DFT results

When HfTaCoNi (space group Amm2) is calculated with SevenNet-0 (machine-learned potential) (remark: without LO-TO splitting), the highest optical phonon frequency at Γ is 249 1/cm.
When Ba₂HFBr₂ (space group P4̄m2) is calculated with r²SCAN+rVV10, the V/N is 24.9 Å³ per atom.
When antifluorite sodium selenide (space group Fm3̄m) is calculated with PET-OMAD-S (machine-learned potential), the Hill shear modulus is 13.85 GPa, the Hill-averaged Young's modulus is 34.69 GPa, the single-crystal elastic constant C11 is 42.26 GPa, the single-crystal elastic constant C12 is 13.83 GPa, the single-crystal elastic constant C44 is 13.62 GPa and the Voigt-Reuss-Hill Poisson ratio ν_VRH is 0.252.
We ran r²SCAN+D3(BJ) on Hf2NbSe2Te4 (space group P3m1) (+1.5% uniaxial strain along [11-20]) (remark: without LO-TO splitting) and found that its highest optical phonon frequency at Γ is 248 1/cm.
When TlYTe₂ (space group R3m) is calculated with PET-OMat-S (machine-learned potential), the V/N is 35.6 Å³ per atom.
When tungsten diboride (space group R3̄m) is calculated with r²SCAN-L, the formation energy per atom is -0.29 eV atom⁻¹.
We ran HISS+SOC on AgAuZnSiSe₄ (space group I4̄) (remark: without LO-TO splitting) and found that its highest optical phonon frequency at Γ is 427 1/cm.
We ran HISS on AgCu₅ (space group P4/mmm) (at 10 GPa) and found that its calculated band-gap energy is 0.00 eV.
We ran optB88-vdW on Li₂LaRhO₄ (space group P2/m) and found that its formation energy per atom is -2.18 eV atom⁻¹.
We ran PBEsol on KSc₂NbO₆ (space group R3) and found that its formation energy per atom is -3.03 eV atom⁻¹.
We ran r²SCAN on Hf₂ZrGa₃Al₆ (space group Fmmm) (at 6 GPa) and found that its lowest q = 0 optical phonon frequency ν_opt (minus sign if imaginary) is 76.81 1/cm.
When Ag₂Te₃Mo₃O₁₆ (space group C2) is calculated with HSE06, the calculated band-gap energy is 3.30 eV. Experimentally, Ag2Te3Mo3O16 (C2) has a band gap of 2.85 eV.
We ran HSE06 on ordered WS₁.₅Se₀.₅ (space group Imm2) (constrained to the Sn₂S₃Se lattice) (remark: doubtful: this method may have relaxed the cell to another structure than the given one) and found that its calculated band-gap energy is 0.70 eV.
When Cu₂NiSiO₄ (space group P2/m) (under uniaxial strain of -1.6% in the [001] direction) is calculated with LAK, the net magnetization is 0.25 Bohr magnetons per atom.
We ran SevenNet-0 (machine-learned potential) on LaMgAsO (space group P4/nmm) (remark: without LO-TO splitting) and found that its highest optical phonon frequency at Γ is 464 1/cm.
When VPd₅ (space group Cmmm) is calculated with HSE06, the density of states within about 0.2 eV of the Fermi energy is 0.449 states/eV per atom, the spin polarization around the Fermi energy is 34.92 % and the largest local spin magnetic moment μ_spin is 1.984 μB.